Calculated properties

crystal & space group & theory & computed band gap [eV] & experiment \\
\hline
Rb2KTlF6 & Fm-3m & DFT-HSE06 & 5.76 & - \\
vacancy-ordered double perovskite Rb2PdCl6 & Fm-3m & DD-r2SCANH with spin-orbit coupling & 3.27 & - \\
AuPt₅O₈ & P4̄m2 & DFT-r2SCAN & 0.00 & - \\
U2Hf3Ga3 & P63/mcm & DFT-r2SCAN & 0.00 & - \\
SrCaPb & Pnma & DFT-HSE06 & 0.65 & - \\
Sr₂PCl & R3̄m & DD-RSH-CAM with spin-orbit coupling & 2.73 & - \\
phenacite (Be₂SiO₄) & - & DFT-r2SCAN & 6.70 & band gap = 8.5 eV (single crystal, 300 K, estimate from VUV reflection and luminescence excitation spectra) \\
HfTl₂O₂F₂ & I4/mmm & DFT-HSE06 & 4.10 & - \\
ordered Mg₀.₅Zn₀.₅Te & R3m & HSEsol & 2.38 & - \\
scheelite-type NaIO₄ & - & DD-RSH-CAM with spin-orbit coupling & 6.51 & - \\
NbBiCa₂O₆ & R3 & DFT-HSE06 & 4.02 & - \\
NaTh2Te6 & Immm & r2SCAN+rVV10 & 0.00 & - \\
SnBiAgSe₃ & P3m1 & DFT-HSE06 & 0.46 & - \\
K3NbTe2S2 & Fmm2 & DFT-HSE06 & 2.04 & - \\
ReCuO₄ & C2/c & DFT-HSE06 & 1.08 & - \\
Pt₄Se₃Cl₂ & I4̄m2 & DFT-HSE06 & 1.42 & - \\